First-principles data

AgCuS in Cmcm | BLYP | calculated minimum direct band gap: 0.406 eV [observed: AgCuS (room-temperature orthorhombic (beta), Cmc21): band gap = 0.9 eV (optical diffuse reflectance)]
KBe2BO3F2 in R32, started as R32 | SevenNet-l3i5+D3(BJ) (machine-learned potential) | ΔE relative to R-3c: 0.30 meV per atom
Si5Se5S in Cm | SOGGA | heat of formation: -0.2 eV/atom
La2Ni2SnSiC2 in P4mm | DFT (PBEsol) | heat of formation: -0.3 eV/atom
Fe2AgSbTe4 in #121 | r2SCAN meta-GGA (remark: not the ground state) | D_calc: 5.651 g cm⁻³ | mean NN distance: 2.677 Å | a-axis length: 6.321 Å
Pd4Al3Ga3 in Pm, Pm order with 61% unlike pairs | r2SCAN meta-GGA | D_calc: 7.430 g cm⁻³ | mean NN distance: 2.527 Å | a-axis length: 5.196 Å | unit cell dimension b: 8.435 Å | c lattice constant: 7.300 Å | β (conventional cell): 90.00 degrees
chromium manganese selenide (Cr3MnSe8) in #166, -1.5% biaxial strain in the (0001) plane | r²SCAN+rVV10 | net spin moment: 0.8 μ_B/atom
HfZrTaS6, sheet, -1.2% biaxial strain in its plane | DFT (PBEsol) (remark: doubtful) | work function Φ: 5.3 eV
W2NbS4Se2 in #164 | r²SCAN+rVV10 | mean atomic volume: 19 Å³ per atom
intermetallic Ru2CoPtNi2 in #99, on the lattice of Fe2CoPtNi2 | DFT (PBEsol) | density of states N(E) averaged over approximately EF ± 0.2 eV: 1.204 states/eV per atom | spin polarization ratio near the Fermi energy: -11.91 % | largest on-site spin moment: 0.771 μB | magneto-crystalline anisotropy energy per atom (positive values indicate an easy axis): 0.008 meV per atom | magneto-crystalline anisotropy energy (MAE) per volume (positive values favour an easy axis): 0.104 MJ/m³ | orbital magnetic moment of the most magnetic element: 0.026 μB
calcium ruthenium lead oxide (CaRuPb2O6) in #148, R-3 order with 57% unlike pairs | HISS | net spin moment: 0.2 μ_B/atom
calcium copper hafnium sulfide (CaCu2HfS4) in #23, at 3 GPa | r2SCAN meta-GGA | optical absorption threshold at 10 per micron: 1.974 eV | reflectance at 589 nm: 32.77 % | n at 589 nm: 3.533 | k at 589 nm: 0.686 | n at 193 nm: 1.935 | k at 193 nm: 1.945
intermetallic Mg4In4Sn in #8 | r2SCAN meta-GGA | average distance from the Sn site to its 12 nearest neighbors: 3.247 Å
wurtzite-stannite CdCu2SiSe4 | M05 | calculated band gap: 2.6 eV
C5H6N2S5 in #2 | r²SCAN+D3(BJ)-ATM (remark: doubtful) | mean clamped-ion dielectric constant: 4.389 | n∞ (orientational average): 2.095
lanthanum palladium oxide (La4PdO7) in #12, -4.5% uniaxial strain along [100] | r2SCAN meta-GGA | directionally averaged hole effective mass (harmonic mean): 2.109 m₀ | ΔE vs. the undeformed cell: 17.39 meV per atom | axial stress under uniaxial loading (tensile positive): -7.893 GPa